| formula | symmetry | case | functional | calculated band gap [eV] | lab value |
|---|---|---|---|---|---|
| Ge7Si | Pmm2 | -3% biaxial strain in the (100) plane | LDA | 0.00 | - |
| K3ScCl6 | Fm-3m | - | B3LYP | 5.92 | - |
| Cu₂HgSnO₄ | I4̄2m | - | PBE | 0.00 | - |
| In₂Ga₆TeSe₇ | P3m1 | +3.6% [11̄00]/[0001] shear strain | HSE06@PBE | 1.00 | - |
| KLaHf₂O₆ | Amm2 | pressure: 8 GPa, input structure: Cm (No. 8) | HSE06 | 5.10 | - |
| PdReS2Se2 | P3m1 | - | rev-vdW-DF2 | 0.00 | - |
| Ti2PtNiSi4 | Pm | -0.8% biaxial strain in the (001) plane | PW91 | 0.00 | - |
| B₂PSb | R3m | - | HSE06 | 0.97 | - |
| Ag₂ClF | P4/mmm | - | r²SCANh | 1.59 | - |
| LiLaAu₄Ge₄ | P4mm | - | PBE | 0.00 | - |
| CdZn₃Se₄ | Pm | - | HSE06@PBE | 2.00 | CdZn3Se4 (alloy, F-43m): band gap 2.46 eV (film, 15 K, photoluminescence) |
| rhombohedral indium(III) oxide | - | +4.5% [11̄00]/[0001] shear strain | HSE06@PBE | 2.64 | unstrained In2O3 (corundum type, R-3c): band gap 3.0 eV (approximate) |
| cubic double perovskite BYNO | - | - | r2SCAN | 3.44 | band gap 3.8 eV (powder, diffuse reflectance) |
| Ge₅Si₃ | P3m1 | P = 1 GPa | PBEsol | 0.30 | - |
| ScIrSi3 | I4mm | - | LAK | 0.00 | - |
| ZrTa₂N₃ | C2/m | P = 5 GPa | PBE | 0.00 | - |